Calculated properties

HSE06+D3 predicts that alamosite (lead metasilicate) has a calculated minimum direct band gap of 4.23 eV.
Experiment gives LaBr3 (P63/m) a band gap of 5.9 eV. r2SCAN0 gives hexagonal lanthanum bromide (at the r2SCAN+rVV10 geometry) a calculated minimum direct band gap of 5.66 eV.
Measurements on CrCl3 (C2/m) find an optical gap of 3.1 eV (monoclinic layered, optical transmission). PBE0 predicts that monoclinic chromium(III) chloride has a calculated minimum direct band gap of 4.85 eV.
G0W0 from r2SCAN gives NbS2Cl2 in C2/m (on the r2SCAN+rVV10 structure) a calculated minimum direct band gap of 2.83 eV.
DFT (r2SCAN) predicts that calcite-type magnesium carbonate has a calculated minimum direct band gap of 6.42 eV.
G0W0 from HSE06 gives CsBiGeS4 in P2_1/c (at the r2SCAN+rVV10 geometry) a calculated minimum direct band gap of 3.26 eV.
r2SCAN0 predicts that samarium aluminate perovskite (remark: 4f levels left out) has a calculated minimum direct band gap of 7.33 eV.
hybrid DFT (HSE06) gives Ba3InS4Cl in I4/mcm (on the r2SCAN+rVV10 structure) a calculated minimum direct band gap of 3.99 eV.
MS2 gives sulvanite-type copper niobium sulfide a calculated minimum direct band gap of 2.22 eV.
PBE0 gives potassium nonahydridorhenate in P-62m (geometry: r2SCAN) a calculated minimum direct band gap of 7.28 eV.
Experimentally, LaPO4 (P21/c) has an optical gap of 8.0 eV (host exciton creation energy near 10 K). MS2 predicts that LaPO4 in P21/c has a calculated minimum direct band gap of 5.39 eV.
Measurements on CdGa2S4 (I-4) find a smallest direct gap of 3.25 eV (thiogallate, 300 K, forbidden transition, optical). G0W0 from r2SCAN, plus r2SCAN's shift by spin-orbit coupling predicts that cadmium thiogallate (CdGa2S4) (geometry: r2SCAN) has a calculated minimum direct band gap of 3.69 eV.
r2SCAN0 gives RbAg2SbS4 in P3_221 (at the r2SCAN+rVV10 geometry) a calculated minimum direct band gap of 2.76 eV.
Measurements on NdVO4 (I41/amd) find a band gap of 3.72 eV (zircon, single crystal, optical absorption). DFT (r2SCAN) gives NdVO4 in I41/amd (remark: 4f levels left out) a calculated minimum direct band gap of 3.37 eV.
Experimentally, Ru2Si3 (Pbcn) has a band gap of 0.84 eV (single crystal, photothermal deflection spectroscopy). hybrid DFT (HSE06) gives ruthenium sesquisilicide in Pbcn a calculated minimum direct band gap of 1.09 eV.
Measurements on ThO2 (Fm-3m) find a band gap of 6.0 eV (fluorite). r2SCAN0 predicts that fluorite thoria (geometry: r2SCAN) has a calculated minimum direct band gap of 7.27 eV.